Simulation summary

compound  space group  system  functional  remark  net magnetic moment μ [μB per atom]  experiment
Fe-Pt-Ga compound FePt2Ga  I4/mmm, No. 139  +2% strain along the [001] axis, no transverse cell relaxation  WC  -  0.83  -
K2MoOCl5  I4mm, No. 107  -  HSE  -  0.11  -
Ti-Cr-Ir compound TiCrIr6  P4/mmm, No. 123  -  GGA-PBEsol  -  0.07  -
Sr2Fe3O3S2  Pbam, No. 55  -  GAM  -  1.18  -
NaAc2FeO6 (sodium actinium iron oxide)  Fm-3m, No. 225  -  r²SCAN  not the ground state  0.30  -
Ir-Mn compound Ir4Mn  C2/m, No. 12  under an applied pressure of 8 GPa  GGA-PBEsol  -  0.00  -
B2 FeAl  -  [110] axis strained uniaxially by +1%  MS0  doubtful: the cells may be in different spin or electronic states, so their differences needn't come from the stated change  0.38  -
Fe3Si2 (iron silicide)  R-3m, No. 166  (0001)-plane biaxial strain: -1.5%  r²SCAN  -  1.22  -
Co-Pt-Ni compound Co2Pt2Ni3  C2/m, No. 12  [010] axis strained uniaxially by +1.6%  HSE  doubtful: it relaxed to a cell whose proportions differ from the given one's by over 8%  1.08  -
FeCoRuGe (iron cobalt ruthenium germanide)  P3m1, No. 156  P3m1 ordering, 67% unlike pairs  N12  -  1.12  FeCoRuGe (F-43m): saturation moment per atom 1.25 μB (5 K, isothermal magnetisation)
Mn-Ni-Ga compound MnNi6Ga  P4/mmm, No. 123  [001] axis strained uniaxially by -0.8%  LAK  -  0.87  -
MnS2  Fmm2  -  EV93  -  0.35  -
Mn-Co-Pt-Ni compound Mn3Co2PtNi2  Fmm2, No. 42  (001)-plane biaxial strain: -2.4%  r²SCAN  doubtful: it relaxed to a cell whose proportions differ from the given one's by over 8%  0.00  -
Sc-Hf-Ta-Co compound Sc3Hf2TaCo6  Cmmm, No. 65  same cell size and shape as Sc3Hf2TaIr6  r²SCAN  -  0.37  -
NiCrSb2 (nickel chromium antimonide)  P63/mmc, No. 194  -  HSE  not the ground state  1.14  -
Co2Ni3Pt3Al4  Pm  -  v2-sregTM  -  0.29  -
Ta-Co compound TaCo5  P-62m, No. 189  -  MS-B86bl  -  0.89  -
Co-Cu-Al compound Co3CuAl2  P3m1, No. 156  -  PBEsol+SOC  -  0.54  -
Mn5B2 (manganese boride)  C2/c, No. 15  -  HSE  -  2.62  -
Fe4NiGa2  R-3m  +0.75% biaxial strain in the (0001) plane  r²SCAN  -  1.45  -
KNiRhCl6 (potassium nickel rhodium chloride)  P-31m, No. 162  -  r2SCAN+rVV10  -  0.22  -
VN4 (vanadium nitride)  P-1, No. 2  -  LDA  not the ground state  0.31  -
PuSi (plutonium silicide)  Pm-3m, No. 221  -  HSE  -  2.64  PuSi (Pnma): saturation moment per atom 0.165 μB (saturation magnetisation)
Ta-Fe-Ir-Ni compound TaFeIrNi  Pmmm, No. 47  -  LDA  -  0.34  -